First-principles data

DFT-PBE gives Al substituting for Sn (next to 1 C) in Sn2CGe in Cm (1 in 18) an electronic DOS in a window of about ±0.4 eV centered on the Fermi energy of 0.121 states/eV per atom.
r²SCAN+D3(BJ) gives a nanosheet of WMoSSe<sub>3</sub> in #31 (1L nanosheet) (remark: doubtful) an electron affinity (EA) of 3.78 eV.
DFT-PBEsol gives Au at the Cu position (Au<sub>Cu</sub>) in AlCu in #194 (12.5% Au substitution) an electronic DOS in a window of about ±0.4 eV centered on the Fermi energy of 0.243 states/eV per atom.
DFT-PBEsol predicts that Pd<sub>4</sub>TeSe<sub>3</sub>S<sub>4</sub> in #1 has an average bond length from Te to its 3 closest atoms of 2.522 Å.
AM05 gives rock-salt ScN in Fm-3m (remark: doubtful: it includes the strain energy of another functional's geometry) a formation enthalpy of -2.21 eV/atom. Experimentally, ScN (Fm-3m) has a formation enthalpy of -284.5 kJ/mol (single crystal, 298 K).
DFT-PBE gives the (010) surface of TiO2 in Pnma (5.7 Å film) an ionization potential (IP) of 7.81 eV. In experiments on TiO2 (phase not stated), the ionisation energy is 7.3 eV.
DFT-PBEsol predicts that the (100) face of ZrTiSi<sub>2</sub> in #31 (5.6 Å slab) has an E<sub>surf</sub> of 2.08 J/m^2.
DFT (r2SCAN) predicts that the (110) face of antifluorite dipotassium oxide (4.5 Å slab) has an ionization potential (IP) of 2.27 eV.
DFT-PBE gives Ge at the P position (Ge<sub>P</sub>) (8-fold site) in K<sub>8</sub>LiAlP<sub>4</sub> in #12 (25% Ge substitution) an a-axis length of 18.58 Å, a lattice constant b of 5.731 Å, a lattice constant c of 10.04 Å, a mean dopant–nearest-neighbour distance of 2.551 Å and a ΔV<sub>atom</sub>/V<sub>atom</sub> of 4.482 %.
PET-OMat-S (machine-learned potential) predicts that Cd<sub>5</sub>S<sub>3</sub>Se<sub>2</sub> in #160 has a formation enthalpy of -0.63 eV/atom.
PET-MAD-S 1.6 (machine-learned potential) gives a neutral Mg vacancy (V<sub>Mg</sub>) in LiSr<sub>4</sub>Mg in #97 (24-atom supercell, referenced to the pure elements) a formation enthalpy of 0.43 eV.
DFT-PBE gives a neutral O vacancy (site 1 of 4) in YNbO4 in P21 (24-atom cell, from the pure elements) a formation enthalpy of 5.25 eV.
HSE03 predicts that AgAlW2O8 in P2/c has a calculated band gap of 3.20 eV.
DFT (LDA) predicts that the (100) face of Li<sub>3</sub>Ga<sub>2</sub>AlO<sub>6</sub> in #12 (4.3 Å slab) has a calculated band gap of 2.21 eV.
optB88-vdW predicts that In at the W position (In<sub>W</sub>) in NbWS<sub>2</sub>Te<sub>2</sub> in #187 (1/4 substitution) has an energy of substitution of 2.75 eV.
DFT-PBE gives a neutral Ge vacancy (V<sub>Ge</sub>) (site 2 of 2) in SnGe<sub>3</sub>O<sub>8</sub> in #71 (36 atoms/cell) a net magnetic moment of the simulation cell (spin only) of 3.917 μ_B and a maximum site-projected spin moment of 0.475 μ_B.
DFT-PBE predicts that the (11-20) face of gray antimony (Sb) (4.4 Å slab) has a work function of 4.31 eV. As measured, Sb (R-3m) has a work function of 4.63 eV.
HSE06@PBE gives the (11-20) face of CdZnSSe in #156 (8.2 Å slab) a calculated minimum direct energy gap of 2.634 eV. When Cd0.5Zn0.5S0.5Se0.5 (wurtzite, P63mc) is measured, the band gap is 2.45 eV (film, 300 K, optical transmission).
DFT (LDA) gives SnSSe in P3m1 a calculated minimum direct energy gap of 0.964 eV.
DFT-PBEsol predicts that the (100) face of potassium trisulfide in #36 (14.3 Å slab) has an avg. NN distance r<sub>NN</sub> of 2.496 Å, a film thickness t from the outermost nuclear positions of 13.88 Å and a shortest interatomic distance of 2.061 Å.
DFT (LDA) gives a (001) thin film of scandium phosphide (roughly 11 Å in thickness, outermost Sc sites occupied by Y) an electronic DOS in a window of about ±0.2 eV centered on the Fermi energy of 0.139 states/eV per atom.
DFT-PBEsol gives the (010) surface of CoNiSi2 in Pmn21 (10.4 Å film) (remark: doubtful: it includes the strain energy of another functional's geometry) an E<sub>surf</sub> of 2.91 J/m^2.
PW91 predicts that the (110) surface of half-Heusler HfNiSn in F-43m (8.6 Å film) (remark: doubtful: it includes the strain energy of another functional's geometry) has an E<sub>surf</sub> of 2.02 J/m^2.
DFT (r2SCAN) gives ZrTi<sub>3</sub>N<sub>4</sub> in #65 an electronic DOS in a window of about ±0.4 eV centered on the Fermi energy of 0.412 states/eV per atom.
DFT-PBE gives the (11-20) face of hexagonal tungsten carbide in #187 (5.8 Å slab) an E<sub>surf</sub> of 3.75 J/m^2. In the lab, WC (P-6m2) shows a mean surface energy of 2.8 J/m².
AM05 gives PdPtGeSi in Pm (remark: doubtful: it includes the strain energy of another functional's geometry) a formation energy referenced to the Pmc21 phases of Pt<sub>2</sub>GeSi and Pd<sub>2</sub>GeSi of -10.74 meV/atom.
PET-MAD-S 1.6 (machine-learned potential) predicts that the (100) face of hafnia in #29 (13.2 Å slab) has an E<sub>surf</sub> of 1.56 J/m^2.
DFT (r2SCAN) predicts that the (11-20) face of TaNbC<sub>2</sub> in #187 (11.0 Å slab) (remark: doubtful: it includes the strain energy of another functional's geometry) has an E<sub>surf</sub> of 2.40 J/m^2.
PET-OMat-S (machine-learned potential) predicts that Cd<sub>3</sub>Ag<sub>5</sub>Zn<sub>8</sub> in #221 (remark: doubtful: the cell and its end members may not have kept one structure) has a formation energy referenced to the Pm-3m phases of AgZn and CdZn of -5.866 meV/atom.
DFT-PBE gives In<sub>3</sub>NPAs in #156 an a-axis length of 4.046 Å and a lattice constant c of 10.06 Å.
PBE+D3(BJ) gives a neutral Bi-on-Te antisite (site 4 of 6) in Bi3SbTe6 in Cm (30-atom cell) an average outward displacement of the defect's nearest neighbors of -0.065 Å and a greatest distance moved by any host atom of 0.072 Å.
PBEsol+D3(BJ) predicts that the (010) face of SnSi<sub>2</sub>CGe<sub>2</sub> in #44 (3.9 Å slab) (remark: doubtful: it includes the strain energy of another functional's geometry) has an E<sub>surf</sub> of 1.04 J/m^2.